{"compound": "Ga2Si2O7", "space_group": "P2_1/c, monoclinic", "method": "HSE06", "theoretical least direct gap [eV]": 5.84, "theoretical band gap with spin-orbit coupling [eV]": 5.81, "density [g/cm³]": 4.21, "energy above competing phases [meV/atom]": 41}
{"compound": "layered alpha-lithium aluminium oxide", "method": "HSE06", "theoretical least direct gap [eV]": 8.56}
{"compound": "K3Zn7InSn6Sb10", "space_group": "R3c, rhombohedral", "method": "HSE06", "theoretical least direct gap [eV]": 0.84, "theoretical band gap with spin-orbit coupling [eV]": 0.43, "density [g/cm³]": 5.23, "energy above competing phases [meV/atom]": 53}
{"compound": "Tl2MgF4", "space_group": "I4/mmm, tetragonal", "method": "HSE06", "theoretical least direct gap [eV]": 4.74}
{"compound": "LiCaTiTaO6", "space_group": "R3, rhombohedral", "method": "HSE06", "theoretical least direct gap [eV]": 4.79, "theoretical band gap with spin-orbit coupling [eV]": 4.69}
{"compound": "CsHgSb", "space_group": "I4/mmm, tetragonal", "method": "HSE06", "theoretical least direct gap [eV]": 1.22, "theoretical band gap with spin-orbit coupling [eV]": 0.76}
{"compound": "Cu3TiTa3O11", "space_group": "R-3c, rhombohedral", "method": "r2SCAN+U", "theoretical least direct gap [eV]": 1.66}
{"compound": "chalcopyrite BeCN2", "method": "HSEsol", "theoretical least direct gap [eV]": 5.08, "density [g/cm³]": 3.42, "energy above competing phases [meV/atom]": 64}
{"compound": "Mg7Be5Si6O24", "space_group": "P1, triclinic", "method": "HSE06", "theoretical least direct gap [eV]": 6.76}
{"compound": "MgAlSbTe", "space_group": "Pmn2_1, orthorhombic", "method": "HSE06", "theoretical least direct gap [eV]": 2.33}
{"compound": "Mg2Nb2O7", "space_group": "C2/m, monoclinic", "method": "HSE06", "theoretical least direct gap [eV]": 4.43, "theoretical band gap with spin-orbit coupling [eV]": 3.92, "density [g/cm³]": 4.23, "energy above competing phases [meV/atom]": 42}
{"compound": "YMg4Al7C8", "space_group": "P3m1, trigonal", "method": "HSE06", "theoretical least direct gap [eV]": 2.12, "theoretical band gap with spin-orbit coupling [eV]": 2.06, "density [g/cm³]": 3.27, "energy above competing phases [meV/atom]": 66}
{"compound": "cubic barium zirconium oxide", "space_group": "Pm-3m, cubic", "method": "HSE06", "theoretical least direct gap [eV]": 4.97, "observed": "smallest direct gap = 4.89 eV (cubic perovskite, UV-visible transmittance)"}
{"compound": "OsAl2", "space_group": "I4/mmm", "method": "HSE06", "theoretical least direct gap [eV]": 2.08}
{"compound": "ScSI", "space_group": "Pmmn, orthorhombic", "method": "HSE06", "theoretical least direct gap [eV]": 2.75}
{"compound": "CrTiTaO6", "space_group": "P4_2nm, tetragonal", "method": "HSE06", "theoretical least direct gap [eV]": 3.62}
{"compound": "CaNb2O6", "space_group": "Pnma", "method": "HSE06", "theoretical least direct gap [eV]": 4.66, "theoretical band gap with spin-orbit coupling [eV]": 4.65}
{"compound": "ordered Ga2SiAsTe0.5Se1.5", "space_group": "P3m1, trigonal", "method": "optB88-vdW", "theoretical least direct gap [eV]": 0.61}
{"compound": "zinc blende Sn0.5Si0.5", "method": "HSE06", "theoretical least direct gap [eV]": 1.29}
{"compound": "BaYZrN3", "space_group": "C2/c, monoclinic", "method": "HSEsol", "theoretical least direct gap [eV]": 2.43, "theoretical band gap with spin-orbit coupling [eV]": 2.42, "density [g/cm³]": 5.91, "energy above competing phases [meV/atom]": 34}
{"compound": "Zn2TiSnN4", "space_group": "Pmn2_1, orthorhombic", "method": "HSE06", "theoretical least direct gap [eV]": 3.22}
{"compound": "Li2BeSi4C8", "space_group": "Imm2", "method": "HSE06", "theoretical least direct gap [eV]": 3.24}
{"compound": "KSrBiTeO6", "space_group": "P2_1, monoclinic", "method": "HSE06", "theoretical least direct gap [eV]": 3.59}
{"compound": "lithium chloride (LiCl)", "space_group": "F-43m, cubic", "method": "HSE06", "theoretical least direct gap [eV]": 7.38, "observed": "LiCl (Fm-3m): band gap = 9.4 eV"}